Formula & Symmetry & System & experiment & Method & Result \\
\hline
protoenstatite (MgSiO$_{3}$) & - & (1 1 0) surface & - & DFT (r2SCAN) & surface formation energy 1.06 J m-2 \\
ZnMgTeSe & P3m1 & temperature: 300, mass of: Se, mass: 32.1 & - & Boltzmann equation in r2SCAN, with Se's mass set to 32.1 & κ$_{l}$,avg (300 K, BTE, r2SCAN, mass of one element modified) 13.79 W m-1 K-1; largest principal value of the r2SCAN BTE lattice thermal conductivity tensor at 300 K with the mass of one element artificially altered 15.55 W m-1 K-1; minimum over directions of the lattice thermal conductivity κ$_{l}$ at 300 K from r2SCAN Boltzmann transport with mass substitution on one element 10.29 W m-1 K-1; lattice thermal conductivity anisotropy κ$_{max}$/κ$_{min}$ at 300 K with one element's mass changed (BTE, r2SCAN) 1.51; direction-averaged κ$_{L}$ at 300 K without isotope scattering (r2SCAN phonon BTE, modified atomic mass for one element) 14.44 W m-1 K-1; mean relative phonon linewidth at 300 K (BTE, r2SCAN, one element's mass changed) 1.06 % \\
GaFe & P4/mmm & - & - & DFT (r2SCAN) & largest atom-resolved magnetic moment 2.60 μ_B; saturation magnetic polarisation J$_{s}$ 0.00 T; magnitude of the spin polarization at the Fermi level 0.00 %; E(lowest non-FM order) − E(FM) -158 meV per magnetic atom \\
In$_{2}$BaO$_{4}$ & P2$_{1}$/c & - & - & DFT (r2SCAN) & elastic shear modulus 47 GPa; E 126 GPa \\
HfOS & P213 & - & - & r2SCANh & electronic dielectric constant 6.23; lowest zone-center optical phonon frequency 109 cm-1; ω$_{max}$(Γ) with LO–TO splitting 641 cm-1 \\
Tl$_{2}$Li$_{2}$GeTe$_{4}$ & Ibam & - & - & r2SCAN+rVV10 & mean atomic volume 30.9 A^3/atom \\
SnPb$_{4}$S$_{5}$ & I4/mmm & - & Pb0.8Sn0.2S (alloy, Pnma): band gap = 1.22 eV (295 K, diffuse reflectance) & r2SCANh & calculated band gap 0.54 eV \\
Zr4Ga3Ge & Pmm2 & - & - & DFT (r2SCAN) & density ρ 7.03 g cm⁻³; E$_{compound}$ − E$_{competing}$ phases -1 meV per atom; E$_{coh}$ 5.18 eV per atom; density of states at the Fermi energy 0.48 per eV per atom \\